We ran PBEsol on ordered In0.5Ga0.5As0.5Sb0.5 (space group No. 9) and found that its lowest optical phonon at the zone centre (negative if imaginary) is 48.00 cm⁻¹.
When fluorite CaF2 is calculated with r2SCAN+D4, the lowest optical phonon at the zone centre (negative if imaginary) is 265.6 cm⁻¹, the mean electronic relative permittivity is 2.196, the long-wavelength refractive index (mean over directions) is 1.482 and the birefringence (extraordinary less ordinary index) is 0.000. As measured, CaF2 (Fm-3m) has an electronic permittivity of 2.05 (fluorite, 300 K, FT-IR reflectivity and transmittance with Lorentz fit) and a refractive index of 1.41 (at 4000 nm). As measured, CaF2 (Fm-3m) has a size of the birefringence of 0.0025 (evaporated film, from columnar microstructure, optic axis normal to film).
We ran PET-MAD-S 1.6 (machine-learned potential) on TiPtZn (space group No. 129) (remark: without LO-TO splitting) and found that its highest zone-center phonon frequency is 263 cm-1.
We ran r2SCAN on Sc2AgP2O (space group No. 12) and found that its formation energy is -1.7 eV/atom.